* AlGa4NP4 (R3m, rhombohedral), under biaxial strain of -4.5% in the (0001) plane: HSE lattice parameter a 3.554 Å, c-axis lattice parameter 46.83 Å, density 4.317 g cm⁻³, average nearest-neighbor distance ⟨dNN⟩ 2.186 Å, minimum first-shell coordination distance d_min of P 2.258 Å, maximum first-shell P–neighbour separation r_max 2.350 Å
* MoReS2Te2 (Imm2, orthorhombic), under biaxial strain of -0.8% in the (001) plane: r²SCAN lattice parameter a 6.969 Å, unit-cell parameter b 7.291 Å, c-axis lattice parameter 10.40 Å, density 7.562 g cm⁻³, average nearest-neighbor distance ⟨dNN⟩ 2.491 Å, minimum first-shell coordination distance d_min of Te 2.790 Å
* C14H12N2S4 (P-1), at 2 GPa: r²SCAN+D3(BJ) lattice parameter a 4.068 Å, unit-cell parameter b 8.628 Å, c-axis lattice parameter 9.431 Å, density 1.757 g cm⁻³, average nearest-neighbor distance ⟨dNN⟩ 1.196 Å, mean first-shell distance at the S site 1.690 Å
* SrMoS3 (Pm-3m, cubic), at p = 6 GPa: r²SCAN lattice parameter a 4.665 Å, density 4.576 g cm⁻³, average nearest-neighbor distance ⟨dNN⟩ 2.526 Å, minimum first-shell coordination distance d_min of Mo 2.333 Å, maximum first-shell Mo–neighbour separation r_max 2.333 Å, relative volume change -5.426 %
* TiTaRe2Mo2 (Imm2), at 20 GPa: r²SCAN lattice parameter a 5.033 Å, unit-cell parameter b 5.133 Å, c-axis lattice parameter 7.189 Å, density 14.18 g cm⁻³, average nearest-neighbor distance ⟨dNN⟩ 2.674 Å, minimum first-shell coordination distance d_min of Mo 2.516 Å
* NbVS2Se2 (P-3m1, trigonal), FM state: rVV10 lattice parameter a 3.409 Å, c-axis lattice parameter 12.10 Å, density 4.989 g cm⁻³, average nearest-neighbor distance ⟨dNN⟩ 2.512 Å
* Pd4Ag2ZnHg (P4/mmm): r²SCAN lattice parameter a 4.263 Å, c-axis lattice parameter 7.025 Å, density 11.80 g cm⁻³, average nearest-neighbor distance ⟨dNN⟩ 2.740 Å
* CaPt6B2 (P6/mmm, hexagonal), at p = 4.5 GPa: r²SCAN lattice parameter a 5.513 Å, c-axis lattice parameter 5.453 Å, density 14.26 g cm⁻³, average nearest-neighbor distance ⟨dNN⟩ 2.223 Å, minimum first-shell coordination distance d_min of Pt 2.119 Å, maximum first-shell Pt–neighbour separation r_max 2.119 Å
* C10H6F6N2O2 (P-1, triclinic): rVV10 lattice parameter a 5.092 Å, unit-cell parameter b 5.219 Å, c-axis lattice parameter 9.696 Å, density 1.941 g cm⁻³, average nearest-neighbor distance ⟨dNN⟩ 1.209 Å [lab value: a = 5.09, b = 5.416, c = 10.141 Å (single crystal, 294 K, single-crystal diffraction, on the paper's own axes)]
* MgLa3Ce3Sn (P-4m2, tetragonal): GGA-PBEsol lattice parameter a 4.865 Å, c-axis lattice parameter 9.587 Å, density 7.172 g cm⁻³, average nearest-neighbor distance ⟨dNN⟩ 3.401 Å, minimum first-shell coordination distance d_min of Ce 3.386 Å, maximum first-shell Ce–neighbour separation r_max 3.444 Å
* NiPd2CuSn4 (C2/m, monoclinic), uniaxial [001] strain of -2.4%: r²SCAN lattice parameter a 12.72 Å, unit-cell parameter b 4.078 Å, c-axis lattice parameter 6.867 Å, density 8.928 g cm⁻³, average nearest-neighbor distance ⟨dNN⟩ 2.610 Å, minimum first-shell coordination distance d_min of Pd 2.640 Å
* Hf4MgC2As (P-6m2, hexagonal): r²SCAN lattice parameter a 3.344 Å, c-axis lattice parameter 14.06 Å, density 10.21 g cm⁻³, average nearest-neighbor distance ⟨dNN⟩ 2.465 Å, minimum first-shell coordination distance d_min of Mg 3.282 Å, maximum first-shell Mg–neighbour separation r_max 3.344 Å
* Bi2LaAlO6 (R3, rhombohedral): HSE lattice parameter a 5.863 Å, c-axis lattice parameter 14.58 Å, density 7.803 g cm⁻³, average nearest-neighbor distance ⟨dNN⟩ 2.057 Å
* C6H10O3 (P3_2, trigonal), at p = 2 GPa: r²SCAN+D3(BJ) lattice parameter a 9.239 Å, c-axis lattice parameter 5.751 Å, density 1.525 g cm⁻³, average nearest-neighbor distance ⟨dNN⟩ 1.126 Å, minimum first-shell coordination distance d_min of O 0.981 Å, maximum first-shell O–neighbour separation r_max 1.462 Å [lab value: C6H10O3 (P32) at ambient pressure: a = 9.834, c = 5.995 Å (180 K, diffraction)]
* CoPdZrSi2 (F222, orthorhombic), ordered I-4m2 structure: r²SCAN lattice parameter a 5.370 Å, unit-cell parameter b 5.372 Å, c-axis lattice parameter 10.06 Å, density 7.160 g cm⁻³, average nearest-neighbor distance ⟨dNN⟩ 2.440 Å
* Ca2V2O6F (P1, triclinic): PBE+U lattice parameter a 7.037 Å, unit-cell parameter b 7.164 Å, c-axis lattice parameter 7.166 Å
* fcc Ar (Fm-3m): HSE06+D3 lattice parameter a 5.596 Å, density 1.514 g cm⁻³, average nearest-neighbor distance ⟨dNN⟩ 3.957 Å [lab value: a = 5.31 Å (fcc, 4 K), density 1.77 g/cm³ (fcc)]
* SrCaIrGaO6 (Cm, monoclinic), uniaxial [001] strain of -1%: r²SCAN lattice parameter a 9.485 Å, unit-cell parameter b 5.497 Å, c-axis lattice parameter 5.493 Å, density 6.903 g cm⁻³, average nearest-neighbor distance ⟨dNN⟩ 2.052 Å, minimum first-shell coordination distance d_min of Sr 2.426 Å
* Ru3Ir2Ni2 (R-3m, rhombohedral), under biaxial strain of +2% in the (10-10) plane: r²SCAN lattice parameter a 2.651 Å, c-axis lattice parameter 45.45 Å, density 14.27 g cm⁻³, average nearest-neighbor distance ⟨dNN⟩ 2.626 Å, minimum first-shell coordination distance d_min of Ni 2.618 Å, maximum first-shell Ni–neighbour separation r_max 2.715 Å
* IrCr2BiO8 (Cmmm): r²SCAN (remark: doubtful) lattice parameter a 6.466 Å, unit-cell parameter b 6.501 Å, c-axis lattice parameter 6.297 Å, density 7.944 g cm⁻³, average nearest-neighbor distance ⟨dNN⟩ 1.968 Å
* ZrRh4Ga3 (R-3m, rhombohedral): r²SCAN lattice parameter a 4.359 Å, c-axis lattice parameter 21.25 Å, density 10.14 g cm⁻³, average nearest-neighbor distance ⟨dNN⟩ 2.585 Å, minimum first-shell coordination distance d_min of Zr 2.723 Å, maximum first-shell Zr–neighbour separation r_max 3.063 Å
* calcium diselenite (CaSe2O5) (C2/c, monoclinic): GGA-PBEsol lattice parameter a 8.161 Å, unit-cell parameter b 11.61 Å, c-axis lattice parameter 6.008 Å, density 3.652 g cm⁻³, average nearest-neighbor distance ⟨dNN⟩ 1.780 Å, conventional-cell β 117.4 °
* LaCo4B (P6/mmm, hexagonal), spin-paired calculation: GGA-PBEsol lattice parameter a 5.002 Å, c-axis lattice parameter 6.775 Å, density 8.718 g cm⁻³, average nearest-neighbor distance ⟨dNN⟩ 2.249 Å [lab value: LaCo4B (CeCo4B type, P6/mmm): a = 5.172 Å (298 K)]
* Mg4RhAu (Cmmm, orthorhombic): r²SCAN lattice parameter a 4.602 Å, unit-cell parameter b 10.04 Å, c-axis lattice parameter 4.591 Å, density 6.213 g cm⁻³, average nearest-neighbor distance ⟨dNN⟩ 2.729 Å